Calculated properties

| compound | symmetry | system | observed | functional | remark | result |
|---|---|---|---|---|---|---|
| tetragonal GeSe2 | #122 | -1.5% biaxial strain in the (110) plane | - | MACE-MPA-0 (machine-learned potential) | - | V/N 28.4 A^3/atom |
| YGaPbSi | P4/mmm | - | - | SevenNet-l3i5 (machine-learned potential) | without LO-TO splitting | highest-frequency Γ mode without LO–TO splitting 256 1/cm |
| orthorhombic MnFe3Pd3Ni | #25 | - | - | r2SCAN meta-GGA | - | lattice parameter a 2.723 Å; unit cell dimension b 3.638 Å; length of lattice vector c 10.83 Å; D_calc 9.289 g cm⁻³; mean nearest-neighbour distance 2.616 Å; minimum first-shell distance around Fe 2.572 Å |
| Mg2NiAu3Zn10 | Cm | - | - | HSE06 hybrid DFT | doubtful: it includes the strain energy of another functional's geometry | ΔEf -0.19 eV atom⁻¹ |
| monoclinic MnCoO4 | #4 | - | - | rVV10 | doubtful | magnetization M 0.33 μ_B/atom |
| monoclinic XeF3 | #14 | - | - | PET-MAD-S 1.6+D3(BJ) (machine-learned potential) | - | V/N 18.1 A^3/atom |
| tetragonal UPd2Si2 | #139 | +3.6% biaxial strain in the (001) plane, other dimensions held | unstrained UPd2Si2 (ThCr2Si2 type, I4/mmm): band gap 0 eV (a metal, no gap) | HSE06 hybrid DFT | - | theoretical energy gap 0.00 eV |
| orthorhombic Hf2TiNi4Ge4 | #71 | - | - | r2SCAN+rVV10 | - | V/N 14.3 A^3/atom |
| hexagonal SiO2 | #182 | -3% uniaxial strain along [1-100] | unstrained SiO2 (phase not stated): band gap 9.1 eV (298 K) | DD-PBE0 | doubtful: the cells may differ in a second way, such as a distortion that only some of them made, so their differences needn't come from the stated change | theoretical energy gap 10.27 eV |
| tetragonal AuH4WNTe4 | #82 | - | - | SCAN+rVV10 | - | theoretical energy gap 0.54 eV |
| C2H8FN4O4P | Cc | -0.8% uniaxial strain along [001] | unstrained C2H8FN4O4P (Cc): volume 9.40 Å³/atom (120 K, diffraction) | rVV10 | - | V/N 9.3 A^3/atom |
| orthorhombic Au2CdGeS4 | #31 | -1.6% biaxial strain in the (100) plane | - | DFT (PBEsol) | - | V/N 21.7 A^3/atom |
| Sr2CaCl6 | C2/m | - | - | HSE06 hybrid DFT | - | theoretical minimum direct energy gap 6.035 eV; median photon energy hν for optical transitions 10.76 eV |
| rhombohedral V3Ru4Zn | #166 | - | - | r2SCAN meta-GGA | - | C33 422.1 GPa; C44 115.5 GPa; ν_VRH 0.303; vL (polycrystal) 6.540 km/s; isotropic aggregate VS 3.474 km/s; Debye temperature from elastic wave velocities 488.3 K |
| Fr3RbNa2BiAs | P3m1 | - | - | PET-MAD-S 1.6 (machine-learned potential) | - | C44 7.69 GPa; ν_VRH 0.215; vL (polycrystal) 2.049 km/s; isotropic aggregate VS 1.234 km/s; Debye temperature from elastic wave velocities 113.6 K |
| trigonal Ti5Mo4 | #164 | +1.2% biaxial strain in the (10-10) plane | - | HSE06 hybrid DFT | - | V/N 16.2 A^3/atom |